trigonal VZrN2 (space group P-3m1) (-4.5% (0001) biaxial strain) was studied in RPBE, where its calculated band gap equals 0.00 eV.

antifluorite magnesium plumbide was studied in DFT (r2SCAN), where its average volume per atom equals 26.9 Å³/atom. As measured, Mg2Pb (Fm-3m) has a volume of 26.62 Å³/atom (diffraction).

Within DFT (r2SCAN), rhombohedral Al10CuMo (space group R-3) is found to have an average DOS within approximately ±0.4 eV of the Fermi level of 0.468 states/eV per atom.

beta-tetraphosphorus pentasulfide (+1.5% strain applied along the [001] axis) was studied in r2SCAN+D3(BJ) (remark: doubtful), where its orientationally averaged effective hole mass (harmonic average) equals 1.861 m₀.

ZrPtS4 (space group P2/m) (+1.6% biaxial strain in the (100) plane) was studied in hybrid DFT (HSE06), where its calculated minimum vertical band gap equals 1.708 eV.

trigonal InCu2AlO4 (space group P-3m1) was studied in DFT-PBE, where its ρ equals 5.668 g/cm3, its average distance from each atom to its closest neighbor equals 1.916 angstrom, its a equals 3.110 angstrom, its c equals 11.64 angstrom and its average Al-site bond length (6 nearest neighbors) equals 2.012 angstrom.

monoclinic AlIn4N3Sb2 (space group Cm) was studied in DFT-PBEsol, where its average N-site bond length (4 nearest neighbors) equals 2.106 angstrom.

Within Stillinger-Weber (force field), monoclinic Hg2Cd2SeTe3 (space group Pm) (remark: without LO-TO splitting) is found to have a highest-frequency Γ mode without LO–TO splitting of 217 1/cm.

Within DFT-PBEsol, half-Heusler LiMgBi (space group F-43m) is found to have an average volume per atom of 26.0 Å³/atom.

tetragonal CdCaPF (space group P4/nmm) was studied in WC (remark: without LO-TO splitting), where its highest-frequency Γ mode without LO–TO splitting equals 327 1/cm.

Within PET-OMAD-S (machine-learned potential), cubic BiRb3 (space group Fm-3m) (-1.6% strain applied along the [110] axis) is found to have an average volume per atom of 44.2 Å³/atom.

Within DFT (r2SCAN), orthorhombic CoRhRu2 (space group Pmm2) (+2% (001) biaxial strain) is found to have a total magnetic moment per atom of 0.00 μB per atom.

Within PET-MAD-S 1.6 (machine-learned potential), orthorhombic In2GaAs3 (space group Cmcm) (remark: doubtful: it relaxed to a cell whose proportions differ from the given one's by over 8%) is found to have an average volume per atom of 25.6 Å³/atom.

hexagonal MoSSe (space group P-6m2) (+2% (0001) biaxial strain) was studied in PBE+D3(BJ), where its conduction-band effective mass equals 0.58 m₀.

Within SevenNet-l3i5 (machine-learned potential), VCrSe2 (space group C2/m) (+2% biaxial strain in the (001) plane) (remark: doubtful) is found to have an average volume per atom of 18.7 Å³/atom.

hexagonal BiTaSc2N4 (space group P-6m2) (uniaxially strained by +3% along [1-100], zero transverse strain) was studied in DFT-PBE, where its average distance from each atom to its closest neighbor equals 2.270 angstrom, its shortest bond length from Ta to its first coordination sphere equals 2.253 angstrom and its longest Ta–X distance (X = first-shell neighbor) equals 2.311 angstrom.

tetragonal SnGePb6 (space group P-42m) (+1.5% (001) biaxial strain) was studied in DFT (r2SCAN), where its a equals 6.827 angstrom, its c equals 6.683 angstrom, its ρ equals 7.647 g/cm3, its average distance from each atom to its closest neighbor equals 2.873 angstrom, its shortest bond length from Pb to its first coordination sphere equals 2.809 angstrom and its longest Pb–X distance (X = first-shell neighbor) equals 2.995 angstrom.

Within DFT-PBE, trigonal SnEuN2 (space group P3m1) (+1.6% equibiaxial strain in (0001), other strain components zero) is found to have an average electron speed at the Fermi level of 0.858 10⁵ m/s, a largest single-site spin moment (m_max) of 6.333 Bohr magnetons, a strain energy of 5.013 meV/atom and an average in-plane stress (σxx + σyy)/2 (tensile > 0) of 2.842 GPa.

trigonal Ga2Li2SSe3 (space group P3m1) was studied in optB88-vdW, where its calculated band gap equals 0.00 eV.

Within DFT-PBEsol, rhombohedral ZnNiLa2O6 (space group R-3) (remark: doubtful) is found to have a static dielectric constant κ of 28.0.

CuAl3 (space group P-3m1) was studied in PET-OMAD-S (machine-learned potential), where its elastic stiffness coefficient c44 equals 24.61 GPa, its ν (Hill average) equals 0.354, its polycrystalline longitudinal elastic wave velocity vl equals 5.547 km/s, its vt (polycrystal) equals 2.640 km/s and its Debye temperature from elastic constants equals 360.5 K.

Within MACE-MPA-0 (machine-learned potential), SrLuGaO4 (space group I4mm) is found to have a lowest q = 0 optical phonon frequency ν_opt (minus sign if imaginary) of -112.0 1/cm.

Within SevenNet-l3i5 (machine-learned potential), monoclinic Ga2AlInO6 (space group Cm) is found to have an average volume per atom of 11.8 Å³/atom.

Within DFT (r2SCAN), hcp magnesium (space group P6_3/mmc) is found to have a ρ of 1.798 g/cm3, an average distance from each atom to its closest neighbor of 3.157 angstrom, an a of 3.175 angstrom, a c of 5.140 angstrom and an average Mg-site bond length (12 nearest neighbors) of 3.166 angstrom. As measured, it has a density of 1.7 g/cm³ (hcp, 298 K) and a = 3.209, c = 5.209 Å (hcp).